According to PBEsol, hexagonal SrCuSn [P6_3/mmc] has an elastic stiffness constant C33 of 43.69 GPa, an elastic stiffness constant C44 of 25.31 GPa, a Poisson's ratio (Voigt–Reuss–Hill average) of 0.318, a polycrystalline longitudinal sound velocity of 3.591 km/s, an isotropic aggregate VS of 1.855 km/s and an elastic-constant Debye temperature TD of 207.9 K.
At the HSE06 level, tetragonal Ba2AsH [P4/nmm] shows an elastic stiffness constant C33 of 91.43 GPa, an elastic stiffness constant C44 of 14.17 GPa, a Poisson's ratio (Voigt–Reuss–Hill average) of 0.271, a polycrystalline longitudinal sound velocity of 3.465 km/s, an isotropic aggregate VS of 1.943 km/s and an elastic-constant Debye temperature TD of 210.4 K.
At the PBEsol level, tetragonal Y3Ru2Al [P4/mmm] (on the lattice of Y3Ru2In) shows an elastic stiffness constant C33 of 95.97 GPa, an elastic stiffness constant C44 of 38.65 GPa, a Poisson's ratio (Voigt–Reuss–Hill average) of 0.289, a polycrystalline longitudinal sound velocity of 4.525 km/s, an isotropic aggregate VS of 2.467 km/s and an elastic-constant Debye temperature TD of 295.9 K.
At the PBEsol level, rhombohedral Ta2In2C [R-3m] shows an elastic stiffness constant C33 of 286.1 GPa, an elastic stiffness constant C44 of 63.67 GPa, a Poisson's ratio (Voigt–Reuss–Hill average) of 0.273, a polycrystalline longitudinal sound velocity of 4.588 km/s, an isotropic aggregate VS of 2.563 km/s and an elastic-constant Debye temperature TD of 329.4 K.
According to r2SCAN, trigonal SrCd2As2 [P-3m1] has an elastic stiffness constant C33 of 87.40 GPa, an elastic stiffness constant C44 of 27.91 GPa, a Poisson's ratio (Voigt–Reuss–Hill average) of 0.251, a polycrystalline longitudinal sound velocity of 4.020 km/s, an isotropic aggregate VS of 2.319 km/s and an elastic-constant Debye temperature TD of 259.0 K.
According to PBEsol, tetragonal RuRhNi2Cu8 [I4/mmm] has an elastic stiffness constant C33 of 224.6 GPa, an elastic stiffness constant C44 of 113.8 GPa, a highest spin magnetic moment among all atomic sites of 0.518 μ_B, a Poisson's ratio (Voigt–Reuss–Hill average) of 0.352, a polycrystalline longitudinal sound velocity of 5.336 km/s and an isotropic aggregate VS of 2.549 km/s.
According to PBEsol, tetragonal CuAl3P2S2 [P-4m2] (on the lattice of CuAl3P2Se2) has an elastic stiffness constant C33 of 94.39 GPa, an elastic stiffness constant C44 of 48.33 GPa, a Poisson's ratio (Voigt–Reuss–Hill average) of 0.234, a polycrystalline longitudinal sound velocity of 6.461 km/s, an isotropic aggregate VS of 3.807 km/s and an elastic-constant Debye temperature TD of 456.0 K.
According to HSE06, tetragonal Mg4Sc5Ni [P4/mmm] has an elastic stiffness constant C33 of 64.39 GPa, an elastic stiffness constant C44 of 50.57 GPa, a Poisson's ratio (Voigt–Reuss–Hill average) of 0.274, a polycrystalline longitudinal sound velocity of 5.754 km/s, an isotropic aggregate VS of 3.208 km/s and an elastic-constant Debye temperature TD of 379.9 K.
At the PBEsol level, rhombohedral Al13C2 [R-3m] shows an elastic stiffness constant C33 of 130.1 GPa, an elastic stiffness constant C44 of 17.59 GPa, a Poisson's ratio (Voigt–Reuss–Hill average) of 0.373, a polycrystalline longitudinal sound velocity of 6.865 km/s, an isotropic aggregate VS of 3.086 km/s and an elastic-constant Debye temperature TD of 378.5 K.
According to HSE06+D3(BJ), 2H-NbS2 [P6_3/mmc] (started as trigonal prismatic (2H)) has an elastic stiffness constant C33 of 77.36 GPa, an elastic stiffness constant C44 of 10.07 GPa, a relative energy E_rel (reference: P63/mmc structure) of 0.09 meV atom⁻¹ and a Poisson's ratio (Voigt–Reuss–Hill average) of 0.297.
At the PBEsol level, trigonal ordered Si1.5Sn0.5C [P3m1] shows an elastic stiffness constant C33 of 308.2 GPa, an elastic stiffness constant C44 of 66.07 GPa, a Poisson's ratio (Voigt–Reuss–Hill average) of 0.270, an empirically predicted hardness HV of 10.24 GPa, a polycrystalline longitudinal sound velocity of 7.199 km/s and an isotropic aggregate VS of 4.039 km/s.
According to PBEsol, tetragonal Nb8Pb [I4/mmm] has an elastic stiffness constant C33 of 246.8 GPa, an elastic stiffness constant C44 of 52.48 GPa, a Poisson's ratio (Voigt–Reuss–Hill average) of 0.390, a polycrystalline longitudinal sound velocity of 4.767 km/s, an isotropic aggregate VS of 2.028 km/s and an elastic-constant Debye temperature TD of 259.3 K.
According to PBEsol, trigonal Rh2Cu7 [P-31m] has an elastic stiffness constant C33 of 334.1 GPa, an elastic stiffness constant C44 of 59.85 GPa, a Poisson's ratio (Voigt–Reuss–Hill average) of 0.327, a polycrystalline longitudinal sound velocity of 5.422 km/s, an isotropic aggregate VS of 2.748 km/s and an elastic-constant Debye temperature TD of 401.4 K.
According to PBEsol, tetragonal Ca4SbS2Cl [I4/mmm] (on the lattice of Ca4AsS2Cl) has an elastic stiffness constant C33 of 121.8 GPa, an elastic stiffness constant C44 of 23.33 GPa, a Poisson's ratio (Voigt–Reuss–Hill average) of 0.258, a polycrystalline longitudinal sound velocity of 5.675 km/s, an isotropic aggregate VS of 3.242 km/s and an elastic-constant Debye temperature TD of 373.7 K.
At the r2SCAN level, tetragonal Ti4CrMoNi2 [P4/mmm] shows an elastic stiffness constant C33 of 286.7 GPa, an elastic stiffness constant C44 of 48.22 GPa, a Poisson's ratio (Voigt–Reuss–Hill average) of 0.351, a polycrystalline longitudinal sound velocity of 6.066 km/s, an isotropic aggregate VS of 2.903 km/s and an elastic-constant Debye temperature TD of 402.6 K.
Measurements on LaAlO3 (R-3c) find a C33 of 411 GPa (Brillouin scattering and ultrasound) and a C44 of 121 GPa (Brillouin scattering and ultrasound). At the HSE06 level, rhombohedral LaAlO3 shows an elastic stiffness constant C33 of 419.0 GPa, an elastic stiffness constant C44 of 115.2 GPa, a Poisson's ratio (Voigt–Reuss–Hill average) of 0.284, a polycrystalline longitudinal sound velocity of 7.150 km/s, an isotropic aggregate VS of 3.928 km/s and an elastic-constant Debye temperature TD of 589.5 K.